DFT results

* Al2B3N5 (I-4m2): MACE-MPA-0 (machine-learned potential) volume 7.7 Å³/atom
* CdSnAsSb (Cc), -2% uniaxial strain along [001]: optPBE-vdW volume 32.8 Å³/atom
* AgAlBaF6 (P312), under 3 GPa: r²SCAN volume 15.4 Å³/atom
* Pd3V (P6_3/mmc), biaxially strained by +0.75% in the (0001) plane: r²SCAN (remark: doubtful) volume 14.6 Å³/atom [measured: unstrained Pd3V (I4/mmm): volume = 14.34 Å³/atom (diffraction)]
* C18H10Cl2O2S2 (P-1): HSE06+D3 volume 11.5 Å³/atom [measured: volume = 11.20 Å³/atom (130 K, diffraction)]
* Ru3Ni3Ge2Si2 (Cm), +0.5% biaxial strain in the (010) plane: HSE volume 13.6 Å³/atom
* CaPt3Zr2 (P4/mmm): N12 volume 19.7 Å³/atom
* Nb (Pm-3n): GFN1-xTB (tight binding) volume 20.1 Å³/atom [measured: Nb (Im-3m): volume = 17.98 Å³/atom (diffraction)]